ZrSi3O8 (space group C222) / HSEsol / calculated min. direct gap 6.299 eV
ZnO (space group F-43m) / CHGNet 0.3.0 (machine-learned potential) (remark: without LO-TO splitting) / maximum zone-center phonon frequency (no LO-TO splitting) 336 cm^-1 [experiment: ZnO (P63mc): highest zone-centre phonon = 551.7 cm⁻¹ (single crystal, 10 K, inelastic neutron scattering)]
zinc-blende boron antimonide / PBEsol / static k value 11.9
Cd2As2O7 (space group C2/m), on the lattice of Mg2As2O7 / PBE0 / calculated min. direct gap 5.166 eV
BaO9Sr2Zr3 (space group P4/mmm), cell parameters taken from BaSr2Ti3O9 / PBEsol / electron effective mass m* 0.43 mₑ
Hf3ZrN4 (space group C2/m), -1% biaxial strain in the (010) plane / PBE / cell parameter a 10.57 Å / unit cell dimension b 3.236 Å / length of lattice vector c 5.523 Å / ρ_calc 12.18 g/cm³ / ⟨dNN⟩ 2.245 Å / shortest N–neighbor distance in the first coordination shell 2.233 Å
Ba3Sn2O7 (space group I4/mmm) / MACE-MPA-0+D3(BJ) (machine-learned potential) (remark: without LO-TO splitting) / maximum zone-center phonon frequency (no LO-TO splitting) 599 cm^-1
Sc2InAlN4 (space group R-3m), -1.2% biaxial strain in the (0001) plane / PBEsol / strain energy per atom 5.106 meV atom⁻¹ / mean in-plane stress σ∥ (positive = tensile) -6.176 GPa
Ga3AlN4 (space group Cm), +2.4% uniaxial strain along [001] / PET-OMAD-S (machine-learned potential) / strain energy per atom 5.550 meV atom⁻¹ / σ (uniaxial, tension positive) 6.662 GPa
BrCNaSr2 (space group P4mm), +0.75% uniaxial deformation along [100] / PET-MAD-S 1.6 (machine-learned potential) / volume 29.8 A^3/atom
Cl2I2MnPb, 2D slab / PBEsol (remark: doubtful) / electron effective mass m* 2.09 mₑ
Ag2In2S5Zn (space group P3m1), (0001) biaxial strain, ε∥ = +4.5%, ε⊥ = 0 / PBE+D3(BJ) / density of states within about 0.4 eV of the Fermi energy 0.342 states/eV per atom / strain energy per atom 25.25 meV atom⁻¹ / mean in-plane stress σ∥ (positive = tensile) 3.173 GPa